First-principles data

PET-OMAD-S (machine-learned potential) predicts that MgZn₄O₅ in Cm, no. 8 (biaxially strained by +0.5% in the (100) plane) has an average volume per atom of 11.9 Å^3/atom.
MACE-MPA-0 (machine-learned potential) predicts that MgZnGeO4 in Imma (-1% uniaxial strain along [100]) has an average volume per atom of 10.9 Å^3/atom.
Experimentally, TaN (P63/mmc) has a volume of 9.89 Å³/atom (diffraction). PBEsol predicts that tantalum mononitride in P6₃/mmc, no. 194 has an average volume per atom of 10.6 Å^3/atom.
MACE-MPA-0 (machine-learned potential) predicts that Ge₃Si₃N₈ in R3, no. 146 (biaxially strained by +2.4% in the (101̄0) plane) has an average volume per atom of 11.1 Å^3/atom.
PET-OMat-S (machine-learned potential) gives Ni₂HgSi in P4/mmm, no. 123 (pressurized to 12 GPa) an average volume per atom of 12.5 Å^3/atom.
PBE gives Ta2WCN2 in Pm (-2.4% biaxial strain in the (010) plane) an average volume per atom of 11.0 Å^3/atom.
PET-OMAD-S+D3(BJ) (machine-learned potential) gives Cu₄TiS₄ in I4̄2m, no. 121 (biaxially strained by -4.5% in the (001) plane) an average volume per atom of 15.4 Å^3/atom.
PBEsol gives Hf₂Zr₃O₁₀ in I4/mmm, no. 139 an average volume per atom of 10.7 Å^3/atom.
LDA gives Na3LiS4 in P3m1 (-1% biaxial strain in the (0001) plane) an average volume per atom of 18.9 Å^3/atom.
PBE gives Ti₈C₅ in R3̄m, no. 166 an average volume per atom of 12.4 Å^3/atom.
Measurements on GeZn2O4 (R-3) find a volume of 13.41 Å³/atom (diffraction). PET-OMat-S (machine-learned potential) predicts that GeZn2O4 in I-42m has an average volume per atom of 13.7 Å^3/atom.
MACE-MPA-0 (machine-learned potential) gives Pb₂SnTiO₆ in P4mm, no. 99 an average volume per atom of 13.8 Å^3/atom.
PET-OMat-S (machine-learned potential) gives Ba2CuMoSe6 in I4/m an average volume per atom of 26.7 Å^3/atom.
rSCAN gives PtPdGe₂ in Pmc2₁, no. 26 an average volume per atom of 16.3 Å^3/atom.
PBE predicts that Ge₃Si in Cm, no. 8 has an average volume per atom of 22.9 Å^3/atom.
Stillinger-Weber (force field) predicts that Zn₃S₂Se in Imm2, no. 44 (biaxially strained by -2% in the (010) plane) has an average volume per atom of 20.5 Å^3/atom.
PBE+D3(BJ) predicts that InBPSb in R3m, no. 160 has an average volume per atom of 21.6 Å^3/atom.
LDA predicts that PbSrHfTiO₆ in F4̄3m, no. 216 has an average volume per atom of 12.6 Å^3/atom.
As measured, BiO2 (P21/m) at ambient pressure has a volume of 23.80 Å³/atom (298 K, diffraction). LAK predicts that BiO2 in P42/mnm (at 2 GPa) has an average volume per atom of 15.6 Å^3/atom.
MACE-MPA-0 (machine-learned potential) gives TaNbAl₆ in P4/mmm, no. 123 (biaxially strained by -0.5% in the (001) plane) an average volume per atom of 15.2 Å^3/atom.
LDA gives HfTiGe2 in Pmma an average volume per atom of 16.6 Å^3/atom.
PBE predicts that delafossite AuAlO₂ in R3̄m, no. 166 has an average volume per atom of 11.5 Å^3/atom.
PET-OMat-S (machine-learned potential) gives Pb₄SnS₃Te₂ in I4mm, no. 107 an average volume per atom of 30.0 Å^3/atom.
PET-OMat-S (machine-learned potential) predicts that Zr₅CN₄ in C2/m, no. 12 (biaxially strained by +0.8% in the (100) plane) has an average volume per atom of 12.5 Å^3/atom.